compound, space group, case, observed, functional, remark, result
cadmium metavanadate (CdV₂O₆), C2/m, "(010) face, 5.4 Å thick", -, DFT (r2SCAN), -, electron affinity 4.92 eV
LaIrSi3, I4mm, "(100) surface, 8.5 Å film", -, rVV10, -, density of states within about 0.2 eV of the Fermi level 0.479 states/eV per atom
(101̄0)-oriented wurtzite cadmium(II) selenide surface, P6₃mc, 11.1 Å thick, CdSe (P63mc): ionisation energy 6.62 eV (photoemission), rVV10, -, ionization energy 5.64 eV
TiNb₂Mo₅, Cm, "substitutional Ta on the Mo site (Ta_Mo) (next to 8 Mo, 5 Nb and 1 Ti), with 20% tantalum and -2.4% equibiaxial strain parallel to (001) in the ordered crystal's frame", -, DFT (PBEsol), -, density of states within about 0.4 eV of the Fermi level 0.801 states/eV per atom
Ca₄MgPb₃Ge₄, P4̄3m, -, -, DFT (PBE), -, density 5.111 g/cm³; mean distance to the nearest neighbour 3.042 Å; lattice constant a 7.089 Å; mean distance from Mg to its 4 nearest neighbours 2.986 Å; mean distance from Pb to its 4 nearest neighbours 3.099 Å
WIrO₆, P4/mmm, -, -, DFT (r2SCAN), -, density of states within about 0.4 eV of the Fermi level 0.386 states/eV per atom
NiCuAl₃, P3m1, -, -, DFT (PBE), -, lowest optical phonon at the zone centre (negative if imaginary) 156.6 cm⁻¹
(100)-oriented AlNO₄ surface, I4̄, 6.9 Å thick, -, r2SCAN+rVV10, doubtful: it includes the strain energy of another functional's geometry, surface energy -0.24 J/m²
(110)-oriented rock-salt tantalum(IV) carbide surface, -, 6.3 Å thick, TaC (Fm-3m): work function 3.93 eV (298 K), DFT (PBEsol), -, work function 4.27 eV
CdZn4S5, I-4m2, -, -, DFT (LDA), -, electron effective mass 0.15 electron masses
disodium tetrasulfide (NaS₂), I4̄2d, -, volume 22.62 Å³/atom (diffraction), MACE-MPA-0 (machine-learned potential), -, volume 23.8 Å³ per atom
(100)-oriented MnP-type zirconium monotelluride surface, -, 14.8 Å thick, -, DFT (PBE), -, work function 4.51 eV
(110)-oriented Ca₄ZnO₅ surface, I4/m, 10.6 Å thick, -, GLLB-SC, -, calculated smallest direct gap 5.529 eV
MgZrN₂, R3̄m, "substitutional Al on the Mg site (Al_Mg), site fraction 1/7", -, DFT (PBE), -, lattice constant a 3.200 Å; lattice constant c 15.33 Å; mean distance from the doped site to its 6 nearest neighbours 2.180 Å; change in volume per atom -1.907 %
ε-HfH2, I4/mmm, -, "a = 3.461, c = 4.395 Å (diffraction)", DFT (r2SCAN), -, lattice constant a 3.468 Å; lattice constant c 4.297 Å
(100)-oriented Mg₂SnSiN₄ surface, I4̄, 11.8 Å thick, -, DFT (PBEsol), -, electron affinity 5.09 eV